DFT results

Formula & Space group & System & experiment & Theory & Remark & Result \\
\hline
SiO2 & P3121 & +3.6% biaxial strain in the (0001) plane, other dimensions held & - & non-SCC DFTB (tight binding) & doubtful & strain energy 7.143 meV atom⁻¹; mean biaxial stress (tension positive) 2.726 GPa \\
orthorhombic ZrSi5C4Ge2 & Pmm2, #25 & - & - & PBE & - & formation energy per atom 0.2 eV per atom \\
monoclinic Nb-W-Mo compound NbW2Mo2 & Cm, #8 & (001)-plane biaxial strain: +3.6% & - & r2SCAN & - & volume per atom 17 Å3/atom \\
cubic manganese rhodium nitride Mn3RhN & Pm-3m, #221 & - & - & r2SCAN & - & volume per atom 10 Å3/atom \\
gray selenium & - & under biaxial strain of +1% in the (0001) plane, other dimensions fixed & - & r²SCAN+rVV10 & - & strain energy 0.273 meV atom⁻¹; mean biaxial stress (tension positive) 0.292 GPa \\
Nb3CP2 & P-3m1 & - & - & MACE-MPA-0 (machine-learned potential) & - & VRH shear modulus G 69.80 GPa; Young's modulus (Voigt–Reuss–Hill average) 182.7 GPa; single-crystal elastic constant C11 268.2 GPa; single-crystal elastic constant C12 90.80 GPa; single-crystal elastic constant C13 129.3 GPa; single-crystal elastic constant C33 203.2 GPa \\
orthorhombic HgCd2SeTe2 & Imm2, #44 & - & - & PBEsol & - & ρ_calc 6.497 g/cm3; average nearest-neighbor distance 2.738 Å; a-axis length 4.520 Å; lattice parameter b 4.520 Å; cell parameter along the c axis 19.00 Å; ⟨dNN⟩ (Cd site, 4-fold coordination) 2.767 Å \\
trigonal Ca-Mg-Bi compound CaMg2Bi2 & P-3m1, #164 & - & a = 4.73, c = 7.68 Å (Al2CaSi2 type, X-ray diffraction), density 5.8 g/cm³ (Al2CaSi2 type, direct density measurement) & PBEsol & - & a-axis length 4.733 Å; cell parameter along the c axis 7.603 Å; ρ_calc 5.705 g/cm3; average nearest-neighbor distance 2.987 Å \\
CsCl-type YCu & - & - & - & PBEsol & without LO-TO splitting & highest phonon wavenumber at q = 0 (without LO–TO splitting) 147 1/cm \\
HfNiSi4 & R-3m & - & - & r2SCAN & doubtful: it includes the strain energy of another functional's geometry & formation energy per atom -0.3 eV per atom \\
hexagonal zirconium iron germanide ZrFe6Ge6 & P6/mmm, #191 & - & - & PBE & - & magnetic moment 0.9 μB/atom \\
rhombohedral barium lanthanum tantalum oxide Ba2LaTaO6 & R-3, #148 & - & - & RPBE & - & volume per atom 17 Å3/atom \\
Cu3AsP2Cl2 & Fmm2 & at 1.5 GPa & - & PBE+U & - & computed band gap Eg 0.0 eV \\
WMoS4 & P-6m2 & at 1.5 GPa & WMoS4 (alloy, P63/mmc) at ambient pressure: band gap 1.4 eV (photoluminescence at ambient conditions) & HSE06 & - & computed band gap Eg 1.2 eV \\
B3 magnesium oxide & - & - & MgO (Fm-3m): bulk modulus 167 GPa (300 K) & PBE & - & bulk modulus 115 GPa \\
orthorhombic TiSi3O8 & C222, #21 & - & - & PET-OMat-S (machine-learned potential) & - & volume per atom 10 Å3/atom \\
trigonal Si2GeSn & P3m1, #156 & - & - & HSE06 & doubtful: the step to a band edge, which was taken from another method's bands, may not hold here & computed band gap Eg 0.0 eV \\
rhombohedral Pd-Au-Al compound PdAuAl4 & R-3m, #166 & - & - & PBEsol & - & mean density of states in a window of roughly ±0.2 eV centred on EF 0.344 states/eV per atom \\
cubic Co-Pt compound CoPt & Pm-3m, #221 & - & CoPt (P4/mmm): volume 13.34 Å³/atom (diffraction) & PBE & - & volume per atom 14 Å3/atom \\
hexagonal Mg3Hg3As2P & P-6, #174 & - & - & PET-OMat-S (machine-learned potential) & without LO-TO splitting & highest phonon wavenumber at q = 0 (without LO–TO splitting) 261 1/cm \\
trigonal SnSi3O8 & P3, #143 & - & - & PBEsol & - & frequency of the lowest Γ-point optical mode (negative values denote imaginary frequencies) -60.06 1/cm \\
HfO2 (hafnium oxide) & - & freestanding sheet, in-plane strain: +1.2%, biaxial & - & WC & - & ionization potential 8.0 eV \\
rhombohedral Al-Cu compound AlCu & R-3m, #166 & - & AlCu (C2/m): volume 14.03 Å³/atom (diffraction) & PBEsol & - & volume per atom 13 Å3/atom \\
monoclinic In2BAl3N6 & Cm, #8 & - & - & PBEsol & - & computed band gap Eg 1.6 eV \\
tetragonal WMoGeSi3 & P4mm, #99 & (001)-plane biaxial strain: +1% & - & MACE-MPA-0 (machine-learned potential) & - & strain energy 4.724 meV atom⁻¹; mean biaxial stress (tension positive) 5.312 GPa \\
tetragonal tungsten niobium carbide W2Nb2C3 & I4/mmm, #139 & - & - & PET-OMat-S (machine-learned potential) & - & volume per atom 12 Å3/atom \\
Ga4Se3S & - & freestanding sheet, in-plane strain: +1%, biaxial & - & SCAN & - & ionization potential 6.2 eV \\
rock salt lanthanum arsenide & Fm-3m, #225 & (001)-plane biaxial strain: -3.6% & unstrained LaAs (Fm-3m): volume 29.09 Å³/atom (diffraction) & PBE & - & volume per atom 28 Å3/atom \\
orthorhombic magnesium iron chromium oxide MgFeCr4O8 & Imm2, #44 & ε_[100] = +0.75%, uniaxial & - & PBEsol & - & computed band gap Eg 0.0 eV \\
zinc blende iron mononitride & - & - & volume 9.99 Å³/atom (diffraction) & PBE & - & volume per atom 9 Å3/atom \\
monoclinic Mo4S3Se2Te3 & Pm, #6 & (001)-plane biaxial strain: +2% & - & PBE+rVV10L & - & computed minimum direct energy gap 0.928 eV \\
Ba3HfTi2O9 & Cmm2 & - & - & SevenNet-0+D3(BJ) (machine-learned potential) & - & frequency of the lowest Γ-point optical mode (negative values denote imaginary frequencies) 85.57 1/cm \\